DFT results

As measured, LiF (Fm-3m) has a shear modulus of 48.9 GPa (298 K, Hill average of single-crystal elastic constants, ultrasonic), a Young's modulus of 118.64 GPa (NaCl structure, polycrystal, 298 K, Voigt-Reuss-Hill average of single-crystal constants, from single-crystal elastic constants), a C11 of 113.97 GPa (NaCl type, single crystal, 298 K, adiabatic), a C12 of 46.32 GPa (single crystal, 298 K) and a C44 of 63.64 GPa (NaCl type, single crystal, 298 K, adiabatic). Within GGA-PBE, LiF (Fm-3m) is found to have a VRH shear modulus G of 46.77 GPa, an E_VRH of 113.9 GPa, a single-crystal elastic constant C11 of 110.0 GPa, a single-crystal elastic constant C12 of 46.06 GPa and a single-crystal elastic constant C44 of 60.39 GPa.
tetragonal CSiVZr (P4/mmm) was studied in MACE-MPA-0 (machine-learned potential), where its VRH shear modulus G equals 64.35 GPa, its E_VRH equals 164.5 GPa, its single-crystal elastic constant C11 equals 265.3 GPa, its single-crystal elastic constant C12 equals 159.8 GPa, its single-crystal elastic constant C13 equals 29.42 GPa and its single-crystal elastic constant C33 equals 199.7 GPa.
rhombohedral C2SiTi (R3m) was studied in PET-MAD-S 1.6+D3(BJ) (machine-learned potential), where its VRH shear modulus G equals 100.9 GPa, its E_VRH equals 256.8 GPa, its single-crystal elastic constant C11 equals 373.2 GPa, its single-crystal elastic constant C12 equals 99.76 GPa, its single-crystal elastic constant C13 equals 92.63 GPa and its single-crystal elastic constant C33 equals 375.7 GPa.
Within PET-OMAD-S (machine-learned potential), trigonal AlBe2Rh3 (P-3m1) is found to have a VRH shear modulus G of 98.66 GPa, an E_VRH of 253.8 GPa, an ω_max(Γ) of the simulation cell of 399.1 cm^-1, a BeRh–AlRh mixing energy (Pm-3m endmembers as reference) of 6.480 meV per atom, a ν (Hill average) of 0.286 and a longitudinal sound velocity v_l (polycrystalline) of 6.198 km s⁻¹.
Within GGA-PBEsol, trigonal As2Cd2Sr (P-3m1) is found to have a VRH shear modulus G of 30.53 GPa, an E_VRH of 76.88 GPa, a single-crystal elastic constant C11 of 105.7 GPa, a single-crystal elastic constant C12 of 34.66 GPa and a single-crystal elastic constant C13 of 29.33 GPa.
Within MACE-MPA-0 (machine-learned potential), trigonal Ge2LaSi2 (P-3m1) is found to have a VRH shear modulus G of 15.04 GPa, an E_VRH of 41.82 GPa, a single-crystal elastic constant C11 of 76.21 GPa, a single-crystal elastic constant C12 of 68.23 GPa, a single-crystal elastic constant C13 of 49.00 GPa and a single-crystal elastic constant C33 of 86.54 GPa.
In the lab, BrCs (Pm-3m) shows a shear modulus of 8.84 GPa (CsCl structure, 293 K, Hill average of single-crystal constants, ultrasonic pulse), a Young's modulus of 22.39 GPa (CsCl structure, polycrystal, 298 K, Voigt-Reuss-Hill average of single-crystal constants, from single-crystal elastic constants), a C11 of 31 GPa (single crystal, 293 K, ultrasonic), a C12 of 8.07 GPa (CsCl type, single crystal, 298 K) and a C44 of 7.521 GPa (300 K). Within r2SCAN meta-GGA, CsCl-type BrCs (Pm-3m) is found to have a VRH shear modulus G of 9.50 GPa, an E_VRH of 23.71 GPa, a single-crystal elastic constant C11 of 30.73 GPa, a single-crystal elastic constant C12 of 8.10 GPa and a single-crystal elastic constant C44 of 8.46 GPa.
tetragonal BiNa (P4/mmm) was studied in PET-OMAD-S (machine-learned potential), where its VRH shear modulus G equals 15.08 GPa, its E_VRH equals 38.77 GPa, its single-crystal elastic constant C11 equals 77.74 GPa, its single-crystal elastic constant C12 equals 8.90 GPa, its single-crystal elastic constant C13 equals 15.39 GPa and its single-crystal elastic constant C33 equals 43.09 GPa.
Within DFT-LDA, rock-salt SrTe (Fm-3m) is found to have a VRH shear modulus G of 23.78 GPa, an E_VRH of 59.40 GPa, a single-crystal elastic constant C11 of 97.19 GPa, a single-crystal elastic constant C12 of 10.55 GPa, a single-crystal elastic constant C44 of 15.54 GPa and an ω_max(Γ) of the simulation cell of 135.1 cm^-1.
Measurements on TaC (B1, Fm-3m) at ambient pressure find a C11 of 550 GPa (single crystal, neutron data), a C12 of 150 GPa (single crystal, neutron data) and a C44 of 153 GPa (single crystal, ultrasonics). Measurements on TaC (Fm-3m) at ambient pressure find a shear modulus of 221 GPa and a Young's modulus of 560 GPa. Measurements on TaC (face centered cubic, Fm-3m) at ambient pressure find a Poisson's ratio of 0.24. rock-salt TaC (Fm-3m) (at 6 GPa) was studied in PET-OMAD-S (machine-learned potential), where its VRH shear modulus G equals 162.4 GPa, its E_VRH equals 418.9 GPa, its single-crystal elastic constant C11 equals 717.9 GPa, its single-crystal elastic constant C12 equals 137.8 GPa, its single-crystal elastic constant C44 equals 107.9 GPa and its ν (Hill average) equals 0.289.
Experimentally, CoSbTi (F-43m) has a Young's modulus of 196 GPa (half-Heusler, polycrystal, PEM). Within PET-OMAD-S (machine-learned potential), half-Heusler CoSbTi (F-43m) is found to have a VRH shear modulus G of 71.84 GPa, an E_VRH of 186.0 GPa, a single-crystal elastic constant C11 of 265.6 GPa, a single-crystal elastic constant C12 of 93.59 GPa, a single-crystal elastic constant C44 of 63.69 GPa and a ν (Hill average) of 0.295.
Experiment gives BP (F-43m) a shear modulus of 157 GPa (polycrystal, derived from nanoindentation modulus and X-ray bulk modulus), a Young's modulus of 324 GPa, a C11 of 315 GPa (zincblende), a C12 of 100 GPa (293 K), a C44 of 190 GPa (single crystal, picosecond interferometry at room temperature) and a Poisson's ratio of 0.19. Within GGA-PBEsol, zinc-blende BP (F-43m) is found to have a VRH shear modulus G of 163.6 GPa, an E_VRH of 371.2 GPa, a single-crystal elastic constant C11 of 346.2 GPa, a single-crystal elastic constant C12 of 80.78 GPa, a single-crystal elastic constant C44 of 188.2 GPa and a ν (Hill average) of 0.135.
Within PET-OMAD-S (machine-learned potential), Ba2Si (Pnma) is found to have a VRH shear modulus G of 13.46 GPa, an E_VRH of 33.91 GPa, a ν (Hill average) of 0.260, a longitudinal sound velocity v_l (polycrystalline) of 2.994 km s⁻¹, an aggregate shear-wave velocity V_S of 1.705 km s⁻¹ and a Debye temperature from elastic constants of 170.6 K.
rhombohedral ordered ZnS0.5Te0.5 (R3m) (ε_[0001] = -0.5%, uniaxial) was studied in GGA-PBEsol, where its VRH shear modulus G equals 27.43 GPa, its E_VRH equals 71.63 GPa, its single-crystal elastic constant C11 equals 103.0 GPa, its single-crystal elastic constant C12 equals 40.30 GPa and its single-crystal elastic constant C13 equals 37.62 GPa.
Experiment gives O4VY (I41/amd) a Young's modulus of 133 GPa, a C11 of 244.5 GPa (zircon, 300 K, ultrasonic), a C12 of 48.9 GPa and a C13 of 81.2 GPa. Within GGA-PBEsol, tetragonal O4VY (I41/amd) is found to have a VRH shear modulus G of 50.58 GPa, an E_VRH of 135.2 GPa, a single-crystal elastic constant C11 of 247.1 GPa, a single-crystal elastic constant C12 of 50.50 GPa and a single-crystal elastic constant C13 of 87.36 GPa.
In experiments on SZn (F-43m), the shear modulus is 32.3 GPa (sphalerite, isotropic polycrystal average), the Young's modulus is 74 GPa (polycrystal, standard CVD), the C11 is 104 GPa (cubic, single crystal), the C12 is 64.6 GPa (cubic), the C44 is 43.6 GPa (sphalerite, single crystal, 298 K) and the Poisson's ratio is 0.32 (295 K, Voigt-Reuss-Hill average of measured elastic constants). Within PET-OMAD-S (machine-learned potential), zinc-blende SZn (F-43m) is found to have a VRH shear modulus G of 33.33 GPa, an E_VRH of 87.21 GPa, a single-crystal elastic constant C11 of 102.4 GPa, a single-crystal elastic constant C12 of 62.41 GPa, a single-crystal elastic constant C44 of 46.96 GPa and a ν (Hill average) of 0.308.
Measurements on ZnO (P63mc) find a shear modulus of 44.2 GPa, a Poisson's ratio of 0.351 (ceramic, 298 K, 0.5% porosity) and a longitudinal speed of sound of 6.33 km/s. Measurements on ZnO (wurtzite, P63mc) find a Young's modulus of 124 GPa. rock-salt ZnO (Fm-3m) was studied in GGA-PBEsol, where its VRH shear modulus G equals 69.57 GPa, its E_VRH equals 185.8 GPa, its relative energy vs. the wurtzite polymorph equals 110.5 meV per atom, its ν (Hill average) equals 0.336 and its longitudinal sound velocity v_l (polycrystalline) equals 6.360 km s⁻¹.
Within PET-MAD-S 1.6 (machine-learned potential), trigonal Al2CuRh (P3m1) is found to have a VRH shear modulus G of 58.74 GPa, an E_VRH of 152.1 GPa, a single-crystal elastic constant C11 of 193.8 GPa, a single-crystal elastic constant C12 of 74.65 GPa, a single-crystal elastic constant C13 of 80.16 GPa and a single-crystal elastic constant C33 of 264.9 GPa.
In experiments on unstrained O2Si (P42/mnm), the Young's modulus is 531 GPa (ultrasonic sound velocities) and the Poisson's ratio is 0.217 (single crystal, Hill average of measured single-crystal constants). In experiments on unstrained O2Si (stishovite (rutile structure), P42/mnm), the shear modulus is 220 GPa (298 K, isotropic average). stishovite (O2Si) (P42/mnm) (ε_[100] = +2%, uniaxial) was studied in GGA-PBEsol, where its VRH shear modulus G equals 209.6 GPa, its E_VRH equals 502.5 GPa, its E_strain equals 2.944 meV per atom, its uniaxial stress (tension positive) equals 6.243 GPa and its ν (Hill average) equals 0.199.
Heusler Ga2IrLi was studied in PET-OMAD-S (machine-learned potential), where its VRH shear modulus G equals 33.90 GPa, its E_VRH equals 93.43 GPa, its single-crystal elastic constant C11 equals 137.6 GPa, its single-crystal elastic constant C12 equals 122.8 GPa, its single-crystal elastic constant C44 equals 81.02 GPa and its ν (Hill average) equals 0.378.
scheelite SrWO4 (I41/a) was studied in GGA-PBEsol, where its VRH shear modulus G equals 31.96 GPa, its E_VRH equals 83.46 GPa, its single-crystal elastic constant C11 equals 120.1 GPa, its single-crystal elastic constant C12 equals 64.57 GPa and its single-crystal elastic constant C13 equals 44.27 GPa.
In the lab, unstrained O3PbTi (P4mm) shows a Young's modulus of 81 GPa (298 K), a C11 of 235 GPa (single crystal, Brillouin scattering) and a C13 of 77 GPa (single crystal, Brillouin scattering). In the lab, unstrained O3PbTi (tetragonal, P4mm) shows a C12 of 90 GPa. tetragonal O3PbTi ((001) biaxial strain, ε = +0.8%) was studied in GGA-PBEsol, where its VRH shear modulus G equals 48.20 GPa, its E_VRH equals 121.4 GPa, its single-crystal elastic constant C11 equals 243.1 GPa, its single-crystal elastic constant C12 equals 100.6 GPa and its single-crystal elastic constant C13 equals 72.40 GPa.
Within GGA-PBEsol, K3NaCl4 (Pm-3m) is found to have a VRH shear modulus G of 10.86 GPa, an E_VRH of 27.64 GPa, an ω_max(Γ) of the simulation cell of 173.8 cm^-1, a NaCl–KCl mixing energy (Fm-3m endmembers as reference) of 27.94 meV per atom, a ν (Hill average) of 0.272 and a longitudinal sound velocity v_l (polycrystalline) of 4.108 km s⁻¹.
Within DFT-LDA, cubic Ba3PbSe4 (Pm-3m) is found to have a VRH shear modulus G of 23.66 GPa, an E_VRH of 60.69 GPa, an ω_max(Γ) of the simulation cell of 141.3 cm^-1, a ν (Hill average) of 0.283, a longitudinal sound velocity v_l (polycrystalline) of 3.626 km s⁻¹ and an aggregate shear-wave velocity V_S of 1.996 km s⁻¹.